According to DFT-r2SCAN, cubic Au2 Tl1 Y1 [Fm-3m, No. 225] (at 1 GPa) has a mean atomic volume of 21.6 Å³ per atom.

At the DFT-r2SCAN level, hexagonal Hf1 Mo2 N3 [P-6m2, No. 187] (-2.4% biaxial strain in the (0001) plane) shows a mean atomic volume of 10.2 Å³ per atom.

According to DFT-PBEsol, rhombohedral Co1 O1 Pt1 Se1 [R3m, No. 160] has a mean atomic volume of 13.6 Å³ per atom.

At the PET-MAD-S 1.6 (machine-learned potential) level, hexagonal Rh1 Ru3 [P-6m2, No. 187] (-0.5% biaxial strain in the (0001) plane) shows a mean atomic volume of 13.5 Å³ per atom.

According to DFT-PBE, tetragonal ordered Sc₀.₅Al₀.₅N [P4/mmm, No. 123] (+1% biaxial strain in the (110) plane) has a mean atomic volume of 10.3 Å³ per atom.

When LaGa2 (P6/mmm) is measured, the volume is 23.71 Å³/atom (diffraction). According to MACE-MPA-0 (machine-learned potential), LaGa2 [P6/mmm] has a mean atomic volume of 24.2 Å³ per atom.

At the DFT-PBE level, cubic Ba2 O6 Pb1 Zr1 [Fm-3m, No. 225] (at 5 GPa) shows a mean atomic volume of 15.0 Å³ per atom.

According to DFT-PBEsol, tetragonal Co1 Fe1 La2 Si2 [P-4m2, No. 115] (-0.75% biaxial strain in the (001) plane) has a mean atomic volume of 19.0 Å³ per atom.